Simulation summary

Within r²SCAN, the (0 1 0) marcasite-type osmium ditelluride surface (16.0-Å-thick slab) is found to have an electron affinity of 4.81 eV.
the (1 0 0) tetragonal AuCu2SiS4 surface (I-42m, no. 121) (13.4-Å-thick slab) was studied in GGA-PBEsol, where its density of states within about 0.2 eV of the Fermi level equals 0.630 states/eV per atom.
In the lab, MgO (Fm-3m) shows a band gap of 7.8 eV. Within LAK, MgO (Ibam) is found to have a calculated widest gap near the Fermi level of 3.936 eV and a calculated gap between filled and empty levels of 3.936 eV.
Within GGA-PBEsol, a selenium-on-bromine substitution in rhombohedral Rb4PbBr6 (R-3c, no. 167) (4.17% Se substitution) is found to have a calculated widest gap near the Fermi level of 3.054 eV and a calculated gap between filled and empty levels of 0.319 eV.
Within HSE06+D3(BJ), an antimony-on-tellurium substitution (site 2 of 2) in monoclinic ordered PtS0.5SeTe0.5 (Pm, no. 6) (substitution level 1/4) is found to have a density of states within about 0.4 eV of the Fermi level of 0.134 states/eV per atom.
orthorhombic ordered In0.75Ga0.25Sb (Amm2, no. 38) was studied in HSE, where its volume equals 35.3 Å³ per atom.
Within GGA-PBEsol, a platinum-on-iridium substitution in tetragonal Rb3IrO4 (I4/mmm, no. 139) (substitution level 1/4) is found to have a substitution energy of 1.11 eV.
monoclinic ordered MgAl1.5Ga0.5Te4 (C2, no. 5) was studied in revTPSS (remark: doubtful: it includes the strain energy of another functional's geometry), where its energy of mixing from MgGa2Te4 and MgAl2Te4 in the I-4 structure equals 1.032 meV/atom.